Computed values

Formula  Symmetry  System  Method  Remark  Result  experiment
cadmoselite (CdSe)  -  -  GGA-PBEsol  -  cell parameter a 4.296 Å; lattice constant c 7.013 Å; crystallographic density D_x 5.672 g/cc; mean nearest-neighbour distance 2.629 Å; average bond length from Cd to its 4 closest atoms 2.630 Å  a = 6.05 Å, density = 5.67 g/cm³ (hexagonal)
CsKAl2F8  P-4m2  superlattice with 1/1 periodicity  r²SCAN  -  E_form -3.53 eV/atom  -
Al2AsP  R3m  1 + 1 superlattice  SevenNet-0 (machine-learned potential)  -  elastic Debye temperature θ_D 411.8 K  -
Zr2MoWN4  P-6m2  superlattice with 1/1 periodicity  GGA-PBE  -  volume 12.9 Å^3/atom  -
body-centered cubic Ta  -  -  GGA-PBE  -  volume 18.3 Å^3/atom  volume = 18.01 Å³/atom (diffraction)
PbBi2Te4  -  two-dimensional crystal  HSE  -  ionization potential (IP) 5.75 eV  -
HfTaNb2C4  P-6m2  2 + 2 superlattice  GGA-PBEsol  doubtful: it includes the strain energy of another functional's geometry  E_form -0.54 eV/atom  -
BaSrCa2N2Cl2  R3m  superlattice with 1/1 periodicity  r2SCAN+rVV10  -  calculated energy band gap 1.68 eV  -